Simulation summary

[PW91] In3PAs2 (Imm2, no. 44), (1 0 0) surface, 8.5 Å thick: ionization energy = 5.0 eV
[LDA] zinc-blende gallium(III) nitride (F-43m, no. 216), (1 1 0) surface, 8.0 Å thick: ionization energy = 6.0 eV; vs expt.: GaN (P63mc): ionisation energy 7.5 eV (p-type; sum of electron affinity and band gap)
[AM05] magnesium chromate (I41/amd, no. 141), (1 1 0) surface, 7.0 Å thick (remark: doubtful): ionization energy = 7.3 eV
[vdW-DF-cx] α-germanium monoselenide (Pnma, no. 62), sheet, 4 ML: ionization energy = 4.6 eV; vs expt.: GeSe (orthorhombic (GeS-type, Pnma)): ionisation energy 5.47 eV (photoemission)
[r²SCAN] lithium gallium sulfide (P3m1, no. 156), (11-20) surface, 15.2 Å thick: ionization energy = 6.1 eV
[PBE] rubidium auride (Pm-3m, no. 221), (1 1 0) surface, 11.9 Å thick: ionization energy = 3.6 eV
[PBEsol] cadmium orthostannate, (010) film, around 10 angstroms thick, outermost cadmium swapped out for germanium: ionization energy = 6.0 eV
[HSE06@PBE] ordered HfSe0.75S1.25 (Cm, no. 8), sheet, 2 ML: ionization energy = 6.4 eV
[PBE+D3(BJ)] MnBi2Te4 (R-3m), sheet, 2 layers: ionization energy = 4.6 eV
[PBE] Bi3Sb3Se4Te5, sheet (remark: doubtful): ionization energy = 5.1 eV
[PBE+D3] ordered Sn0.5Ge0.5O2 (Cmmm, no. 65), (1 0 0) surface, 9.7 Å thick: ionization energy = 7.7 eV
[PBE+D3(BJ)] zirconium nitride bromide (R-3m, no. 166), sheet, 3 ML: ionization energy = 6.1 eV
[vdW-DF-cx] tetragonal stannous oxide, sheet, 4 ML: ionization energy = 4.1 eV; vs expt.: SnO (P4/nmm): ionisation energy 4.65 eV (film, p-type, measured in air, photoelectron spectroscopy in air)
[PBE+D3(BJ)] ordered CdS0.6Se0.2Te0.2 (R3m, no. 160), (11-20) surface, 4.2 Å thick: ionization energy = 5.8 eV
[PBE0] ilmenite potassium metaantimonate, (10-11) surface, 18.2 Å thick: ionization energy = 6.3 eV
[LDA] calcium zirconium oxide (P3m1, no. 156), (11-20) surface, 7.1 Å thick: ionization energy = 4.8 eV
[PBEsol] Zn3PbSi2Cl18, sheet: ionization energy = 7.6 eV
[rev-vdW-DF2] tetragonal hafnia, (1 0 0) surface, 21.6 Å thick: ionization energy = 6.1 eV
[LDA] InGaNAs, (11-20) film, thickness ≈ 7 Å, indices referred to the ordered cell, Sb substituted for the outermost As: ionization energy = 4.6 eV
[PBE+D3] Zn3S2Se (P3m1, no. 156), (11-20) surface, 5.8 Å thick: ionization energy = 5.8 eV
[rev-vdW-DF2] ordered Sn0.5Ge0.5S (P21/m, no. 11), sheet, 1-layer: ionization energy = 5.0 eV
[HSE03] Ga2AlP2Sb (P3m1, no. 156), (11-20) surface, 4.1 Å thick: ionization energy = 5.8 eV
[PBE+D4] wurtzite GaAs (P63mc), (11-20) surface, 12.0 Å film: ionization energy = 5.0 eV; vs expt.: GaAs (F-43m): ionisation energy 5.56 eV
[LDA] ordered Sn0.25Si0.75 (R3m, no. 160), (11-20) surface, H-terminated 6.1 Å slab: ionization energy = 5.0 eV
[WC] In2Ga3Sb5 (Imm2), (100) surface, 4.4 Å film: ionization energy = 4.7 eV
[PBE] PbCdSeTe (R3m), (11-20) surface, 8.7 Å film: ionization energy = 5.1 eV
[PBEsol] Cd3STe2 (I-4m2, no. 119), (1 0 0) surface, 4.5 Å thick: ionization energy = 5.4 eV
[PBE] ordered BiSbTe2.5Se0.5 (Cm, no. 8), (0 1 0) surface, 8.6 Å thick: ionization energy = 5.0 eV
[LDA] WSSe (P-3m1), sheet, 2 layers: ionization energy = 4.5 eV
[PBE0@PBE] α-lead monoxide, sheet, 1-layer: ionization energy = 5.8 eV
[PBE] NaSnP (P63mc, no. 186), (11-20) surface, 5.8 Å thick: ionization energy = 4.2 eV
[revPBE] ordered PbS0.5Se0.5 (P4/mmm, no. 123), (1 1 0) surface, 9.2 Å thick: ionization energy = 4.3 eV